With HISS, we obtain for HfTa2SiC4 in P3m1 a theoretical energy band gap of 0.00 eV.

With r2SCAN, we obtain for Pd₂Ag₆Ru in Immm, no. 71 a spin polarization near EF of -42.41 %.

With r2SCAN, we obtain for Al₅GaCo₆ in Cmmm, no. 65 a theoretical energy band gap of 0.00 eV.

With TM, we obtain for AlRu₄Nb₂Ti in R3̄m, no. 166 a theoretical energy band gap of 0.00 eV.

Calculations on In₃Cu in Pm3̄m, no. 221 with r2SCAN yield a density ρ of 7.806 g/cc, an average nearest-neighbor distance ⟨dNN⟩ of 3.131 Å, a cell parameter a of 4.428 Å and a smallest separation between any copper atom and another atom of 3.131 Å.

With GFN1-xTB (tight binding), we obtain for GeSi3C3Sn in P3m1 (-3% uniaxial strain along [0001]) a volume per atom of 13.9 Å³ per atom.

With r2SCAN, we obtain for NiAg in P4/mmm, no. 123 a DOS within ~0.2 eV of EF of 1.017 states/eV per atom, an avg. Fermi velocity vF of 3.395 10⁵ m/s, a spin polarization near EF of -67.36 % and a maximum spin magnetic moment on a single atom of 0.414 μ_B.

Calculations on PtRhNiAl3 in P4mm with HSE06 yield a frequency of the lowest Γ-point optical mode (negative values denote imaginary frequencies) of 79.68 cm^-1.

With PET-OMat-S (machine-learned potential), we obtain for ScIn2B2N5 in R3m a volume per atom of 11.7 Å³ per atom.

Calculations on MnNiY in Pmma, no. 51 with HSE06 (remark: doubtful: a missing or small moment may come from starting with too little spin, or none) yield an E_form of 0.64 eV/atom.

With PBEsol, we obtain for Sc₄InN₅ in I4/m, no. 87 (biaxially strained by +0.75% in the (001) plane) a theoretical energy band gap of 0.91 eV.

With PBEsol, we obtain for CaCu5-type Co₅Y a DOS within ~0.2 eV of EF of 1.515 states/eV per atom, a spin polarization near EF of -78.19 % and a maximum spin magnetic moment on a single atom of 1.565 μ_B. In the lab, Co5Y (P6/mmm) shows an ordered moment of 1.74 μB (CaCu5 type, for Co, neutron diffraction).

Calculations on MgFeMnV in F4̄3m, no. 216 with r2SCAN (remark: doubtful) yield a cell parameter a of 6.198 Å, a density ρ of 5.190 g/cc and an average nearest-neighbor distance ⟨dNN⟩ of 2.684 Å.

With HSE06, we obtain for BiAl₂Rb₂AsH₂ in Pm, no. 6 (under uniaxial strain of -2.4% in the [010] direction) a volume per atom of 25.8 Å³ per atom.

Calculations on Co₂Zr₃Hf in Fd3̄m, no. 227 with PBE yield an E_form of -0.23 eV/atom.

With PBEsol+DMFT, we obtain for Co₅Pt₂Fe₇ in P4/mmm, no. 123 (at a pressure of 12 GPa) a maximum long-time d-shell magnetic moment in the paramagnetic phase of 2.207 μ_B and a largest instantaneous d-electron local moment of 2.583 μ_B.

With PBEsol, we obtain for ZnHf₂C in Cmcm, no. 63 a theoretical energy band gap of 0.00 eV.

Calculations on Heusler GaMnCo₂ in Fm3̄m, no. 225 (under uniaxial strain of -0.8% in the [110] direction) with PBEsol+DMFT yield a maximum long-time d-shell magnetic moment in the paramagnetic phase of 3.214 μ_B and a largest instantaneous d-electron local moment of 3.441 μ_B.

Calculations on W₇Mo₂ in P3̄m1, no. 164 with BEEF-vdW yield a DOS within ~0.2 eV of EF of 0.496 states/eV per atom.

Calculations on Pb₇S₂Se₂Te₃ in R3̄m, no. 166 with PBEsol yield an E_form of -0.46 eV/atom.

Calculations on Bi₂Sr₂O₂Se₃ in C2/m, no. 12 (biaxially strained by +1.5% in the (001) plane) with HSE06 yield a volume per atom of 25.3 Å³ per atom. Experiment gives unstrained Bi2Sr2O2Se3 (P21/c) a volume of 24.33 Å³/atom (295 K, diffraction).

Calculations on SnNb₄C₃ in P6₃/mmc, no. 194 with PET-OMAD-S (machine-learned potential) (remark: without LO-TO splitting) yield a highest optical phonon frequency at Γ of 627 cm^-1.

With mBEEF, we obtain for LuIn2 in P6/mmm a DOS within ~0.2 eV of EF of 0.380 states/eV per atom and an avg. Fermi velocity vF of 6.542 10⁵ m/s.

Calculations on TaCoIr in Cmmm with MACE-MPA-0 (machine-learned potential) yield a volume per atom of 14.1 Å³ per atom.

Calculations on PbCu₆ in R3̄m, no. 166 with LDA yield a volume per atom of 13.2 Å³ per atom.

Calculations on C₁₂H₁₂S₄ in P2₁/c, no. 14 (at a pressure of 4 GPa) with MACE-MPA-0+D3(BJ) (machine-learned potential) yield a frequency of the lowest Γ-point optical mode (negative values denote imaginary frequencies) of 22.08 cm^-1.

With vdW-DF-cx, we obtain for WTa2S2Te4 in P3m1 (remark: doubtful: it includes the strain energy of another functional's geometry) an E_form of -0.38 eV/atom.

With PET-OMat-S (machine-learned potential), we obtain for In₄Hg₃CdLa₄Mg₄ in P4̄3m, no. 215 (constrained to the Mg₄La₄Zn₃CdIn₄ lattice) a bulk modulus K of 61 GPa.

With r²SCAN+D3(BJ), we obtain for SnVSe₂Te₂ in P2/m, no. 10 (remark: not the ground state; doubtful: it relaxed to a cell whose proportions differ from the given one's by over 8%) a DOS within ~0.2 eV of EF of 0.497 states/eV per atom, a spin polarization near EF of 43.28 %, a Hill shear modulus of 12.97 GPa, a Young's modulus E in the Hill approximation of 33.63 GPa, a maximum spin magnetic moment on a single atom of 1.717 μ_B and a polycrystalline Poisson's ratio ν (Hill average) of 0.296.

With r²SCAN+D3(BJ), we obtain for C₂₂H₁₄N₂ in P2₁/c, no. 14 (at a pressure of 4.5 GPa) a frequency of the lowest Γ-point optical mode (negative values denote imaginary frequencies) of 59.73 cm^-1.

With r2SCAN, we obtain for Fe₂ZrGe in Fm3̄m, no. 225 a bulk modulus K of 206 GPa.

Calculations on Cu₂Fe₃Pt₃ in Cmmm, no. 65 with PET-OMat-S (machine-learned potential) yield a Hill shear modulus of 65.04 GPa, a Young's modulus E in the Hill approximation of 173.7 GPa, a polycrystalline Poisson's ratio ν (Hill average) of 0.335, a longitudinal acoustic velocity (polycrystalline average) of 4.410 km/s, an isotropic aggregate VS of 2.196 km/s and a Debye temperature derived from elastic moduli of 307.8 K.